First-principles data

According to DFT-PBEsol, a neutral Mg-on-Ti antisite in inverse spinel Mg2TiO4 in Imma (28-atom cell) has a net spin magnetization integrated over the cell of 1.992 μ_B and a maximum spin magnetic moment on a single atom of 0.195 μ_B.
Experiment gives MgGeO3 (Pbca) an optical gap of 5.68 eV (polycrystal, 295 K, diffuse reflectance). At the PBE0@PBE level, clinopyroxene MgGeO3 in C2/c shows a calculated lowest direct bandgap of 5.425 eV.
According to DFT-PBE, the (100) SnSi₂C₃ surface in Imm2, No. 44 (film thickness 4.9 Å) has a surface energy σ of 2.36 J/m^2.
According to DFT-PBEsol, the (110) In₂CuAu₃ surface in P4mm, No. 99 (film thickness 10.0 Å) has a mean density of states in a window of roughly ±0.2 eV centred on EF of 0.337 states/eV per atom.
According to SCAN, AlIn₃P₃Sb in Pmm2, No. 25 has a conduction-band effective mass of 0.08 m₀.
According to DFT (r2SCAN), the (11-20) surface of BaCd2P2 in P-3m1 (4.5 Å film) has an avg. NN distance rNN of 2.680 angstrom, a geometric slab thickness excluding atomic radii of 2.219 angstrom and a separation of the closest pair of atoms of 2.550 angstrom.
According to DFT (LDA), Pd₃PAs in Pmm2, No. 25 has a mean density of states in a window of roughly ±0.4 eV centred on EF of 0.651 states/eV per atom.
According to DFT (r2SCAN), defect chalcopyrite In₂CdSe₄ has an arithmetic mean of the Voigt and Reuss shear moduli of 15.56 GPa, a Young's modulus E in the Hill approximation of 39.78 GPa, an elastic modulus C11 of 40.68 GPa, an elastic modulus C12 of 22.84 GPa, an elastic modulus C13 of 24.84 GPa and an elastic modulus C33 of 43.78 GPa.
At the DFT-PBEsol level, the (112̄0) SnNaN surface in P6₃mc, No. 186 (film thickness 5.0 Å) shows an avg. NN distance rNN of 2.139 angstrom, a geometric slab thickness excluding atomic radii of 4.979 angstrom and a separation of the closest pair of atoms of 2.006 angstrom.
At the PBE+D3(BJ) level, a sheet of ZrSnS4 in P2/m (3 layers) shows a calculated VBM–CBM gap of 0.16 eV.
In experiments on PtS2 (P-3m1), the highest zone-centre phonon is 343 cm⁻¹ (film, Raman). According to PBE+D3(BJ), PtS₂ in P3̄m1, No. 164 (remark: without LO-TO splitting) has a highest optical phonon frequency at Γ of 331 cm-1.
According to HSE06@PBE, a (110) film of LiI (about 11 Å thick) has an ionisation energy of 6.41 eV.
At the PW91 level, the point defect Pb_In in half-Heusler SnInLi in F4̄3m, No. 216 (site fraction 1/8) shows a mean density of states in a window of roughly ±0.4 eV centred on EF of 0.202 states/eV per atom.
According to DFT-PBE, the (0001) ilmenite SnMgO₃ surface (film thickness 18.6 Å) (remark: doubtful: it includes the strain energy of another functional's geometry) has a surface energy σ of 0.98 J/m^2.
According to PET-MAD-S 1.6+D3(BJ) (machine-learned potential), the (112̄0) AlIn₂AsSb₂ surface in P3m1, No. 156 (film thickness 6.7 Å) has a surface energy σ of 0.67 J/m^2.
At the PBE+D3 level, In6AlGaP8 in P1 (remark: doubtful: it includes the strain energy of another functional's geometry) shows an E_mix (ref. In₃GaP₄ and In₃AlP₄, both Cm) of 0.202 meV per atom.